DFT results

crystal	space group	system	theory	remark	result	lab value
HfSi3C2Ge2	P3m1	-	DFT-PBE	doubtful	DOS near E_F (about ±0.2 eV) 0.116 states/eV per atom	-
BaZrTe3	P63/mmc	-	DFT-PBE	-	DOS near E_F (about ±0.2 eV) 0.393 states/eV per atom	-
La2PtSi6	Amm2	-2.4% biaxial (001) strain at constant perpendicular cell length	DFT-PBEsol	-	DOS near E_F (about ±0.2 eV) 0.355 states/eV per atom; strain energy E_s 16.31 meV atom⁻¹; average of the two in-plane principal stresses (tension taken as positive) -5.705 GPa	-
PdAu2In3	R3m	-	DFT-r2SCAN	-	DOS near E_F (about ±0.2 eV) 0.384 states/eV per atom	-
Cu2S	I41/amd	+1.5% (001) biaxial strain	DFT (LDA)	-	DOS near E_F (about ±0.2 eV) 0.057 states/eV per atom	-
AuCu3-type ScPd3	-	-	RPBE	-	DOS near E_F (about ±0.2 eV) 0.622 states/eV per atom; average electron speed at the Fermi level 3.808 10⁵ m/s	-
B2 RuAl	Pm-3m	-1.5% (001) biaxial strain	DFT-PBEsol	-	DOS near E_F (about ±0.2 eV) 0.750 states/eV per atom; average electron speed at the Fermi level 5.788 10⁵ m/s; strain energy E_s 6.875 meV atom⁻¹; average of the two in-plane principal stresses (tension taken as positive) -5.506 GPa	-
L12 FePd3	-	+1.6% (110) biaxial strain	DFT-r2SCAN	-	DOS near E_F (about ±0.2 eV) 0.610 states/eV per atom; average electron speed at the Fermi level 3.890 10⁵ m/s; spin polarization near the Fermi level -47.96 %; largest on-site spin moment 3.496 Bohr magnetons	unstrained FePd3 (Pm-3m): ordered moment = 3 μB (for Fe, atomically ordered, neutron diffraction)
La3AlC	Pm-3m	-	PW91	-	DOS near E_F (about ±0.2 eV) 0.788 states/eV per atom	-
L12 Ni3Ge	-	at 8 gigapascals	SCAN	doubtful	DOS near E_F (about ±0.2 eV) 0.477 states/eV per atom	-
Hf2NbC2N	I4mm	-	AM05	-	DOS near E_F (about ±0.2 eV) 0.292 states/eV per atom	-
LaRu3Si2	P6/mmm	-	DFT-PBEsol	-	DOS near E_F (about ±0.2 eV) 0.879 states/eV per atom	-
Cu	I4/mmm	-	DFT-PBE	-	DOS near E_F (about ±0.2 eV) 0.315 states/eV per atom; relative energy E_rel (reference: P63/mmc structure) 34.89 meV atom⁻¹	-
Ca2CuO3	Immm	+2.4% shear deformation between [001] and [100]	DFT-r2SCAN	-	DOS near E_F (about ±0.2 eV) 0.115 states/eV per atom; strain energy E_s 1.113 meV atom⁻¹; shear stress σ_s 1.186 GPa	-
HfPtZr2Te8	-	two-dimensional crystal	DFT-r2SCAN	-	DOS near E_F (about ±0.2 eV) 0.248 states/eV per atom	-
TaMoS2Se2	P-6m2	+1.5% (0001) biaxial strain	DFT (LDA)	doubtful: the average over energy may be far from the value at the Fermi level itself, and can even change the other way	DOS near E_F (about ±0.2 eV) 0.437 states/eV per atom	-
Hf2Nb3	Fmmm	+1.5% (100) biaxial strain	MS2	-	DOS near E_F (about ±0.2 eV) 1.552 states/eV per atom	-
SrTiNi2Zn	Amm2	-1% (001) biaxial strain	optB86b-vdW	-	DOS near E_F (about ±0.2 eV) 0.830 states/eV per atom	-
TiMoCo	Ima2	-1.2% (100) biaxial strain	RPBE	-	DOS near E_F (about ±0.2 eV) 1.010 states/eV per atom	-
CoNiSn2	Pnnm	-	DFT-PBEsol	-	DOS near E_F (about ±0.2 eV) 0.582 states/eV per atom	-
PbGe	P63mc	+0.75% (11-20) biaxial strain	DFT-r2SCAN	-	DOS near E_F (about ±0.2 eV) 0.117 states/eV per atom; strain energy E_s 0.732 meV atom⁻¹; average of the two in-plane principal stresses (tension taken as positive) 0.635 GPa	-
Mo2Co	Fm-3m	-	DFT-PBE	-	DOS near E_F (about ±0.2 eV) 1.275 states/eV per atom	-
HfZr3C2Ge2	Cmm2	-	DFT-PBE	-	DOS near E_F (about ±0.2 eV) 0.757 states/eV per atom	-
AlB2-type TiB2	P6/mmm	-	DFT-r2SCAN	-	DOS near E_F (about ±0.2 eV) 0.130 states/eV per atom	-
NaCl-type InSb	-	+1.5% (001) biaxial strain	DFT-r2SCAN	-	DOS near E_F (about ±0.2 eV) 0.623 states/eV per atom; average electron speed at the Fermi level 9.617 10⁵ m/s; average of the two in-plane principal stresses (tension taken as positive) 1.624 GPa	-
Ti4Ge3C	P-43m	-	DFT (LDA)	-	DOS near E_F (about ±0.2 eV) 0.786 states/eV per atom	-
WGeSi	Cm	under uniaxial strain of +1.2% in the [100] direction	DFT-PBE	-	DOS near E_F (about ±0.2 eV) 0.162 states/eV per atom	-
AuMnSb	P4/nmm	-	PW91	-	DOS near E_F (about ±0.2 eV) 0.524 states/eV per atom; spin polarization near the Fermi level -11.97 %; largest on-site spin moment 3.538 Bohr magnetons	AuMnSb (F-43m): ordered moment = 4.2 μB (for Mn)
Al5P3Sb2	R3m	on the lattice of Al5P3As2	DFT-PBE	-	DOS near E_F (about ±0.2 eV) 0.065 states/eV per atom	-
Ni2GeSi	P21	+2% biaxial strain in the (001) plane, other dimensions held	DFT-PBEsol	-	DOS near E_F (about ±0.2 eV) 0.389 states/eV per atom; strain energy E_s 10.26 meV atom⁻¹; average of the two in-plane principal stresses (tension taken as positive) 6.613 GPa	-
GaBNP	P3m1	at 2 gigapascals	rev-vdW-DF2	-	DOS near E_F (about ±0.2 eV) 0.151 states/eV per atom; average electron speed at the Fermi level 12.07 10⁵ m/s	-
L12 ScIr3	Pm-3m	-	DFT-PBE	-	DOS near E_F (about ±0.2 eV) 1.059 states/eV per atom; average electron speed at the Fermi level 3.875 10⁵ m/s; modulus of rigidity (Hill average) 114.2 GPa; polycrystalline Young's modulus (Hill) 296.7 GPa; elastic stiffness coefficient c11 333.1 GPa; elastic stiffness coefficient c12 202.5 GPa	-